RhScSi2 (Pnma, #62) | r2SCAN | volume 15.1 Å³/atom [measured: volume 15.06 Å³/atom (diffraction)]